At the PET-MAD-S 1.6 (machine-learned potential) level, GaAl2PAs2 (space group I-4m2) (-2% uniaxial strain along [001]) shows a volume of 21.9 Å³/atom. At the r2SCAN+SOC level, NiPtPd8Bi2 (space group C2/m) (at 4.5 GPa) shows a density of states within about 0.4 eV of the Fermi level of 0.798 states/eV per atom. According to PBEsol, Ba2C2Te (space group C2/m) has a transverse speed of sound in a polycrystal of 1.425 km/s and an elastic Debye temperature of 153.9 K. At the PBEsol level, Li5HF4 (space group R-3m) shows a lowest optical phonon at the zone centre (negative if imaginary) of 109.6 cm⁻¹, a mean electronic relative permittivity of 2.380, a long-wavelength refractive index (mean over directions) of 1.543 and a birefringence (extraordinary less ordinary index) of -0.050. At the vdW-DF2 level, CdZn4Se5 (space group R3m) (-2.25% biaxial strain in the (0001) plane, other dimensions held) shows a theoretical smallest direct gap of 0.423 eV. As measured, Cd0.2Zn0.8Se (alloy, zincblende, F-43m) has a band gap of 2.37 eV (film, 300 K, spectroscopic ellipsometry). At the LDA level, Cs2O (space group Fm-3m) (on the lattice of Rb2O) shows a theoretical smallest direct gap of 1.838 eV. Experiment gives unstrained Cs2O (R-3m) a smallest direct gap of 2.2 eV (powder, 4.2 K, optical absorption). At the HSE06 level, zinc-blende CdS (space group F-43m) (-0.5% uniaxial strain along [001]) shows a theoretical smallest direct gap of 1.886 eV. As measured, unstrained CdS (hawleyite, F-43m) has a band gap of 2.33 eV (direct). At the r2SCAN level, IrVZr (space group Imma) shows a lattice constant a of 4.990 Å, a lattice constant b of 5.456 Å, a lattice constant c of 7.233 Å, a density of 11.28 g/cm³ and a mean distance to the nearest neighbour of 2.685 Å.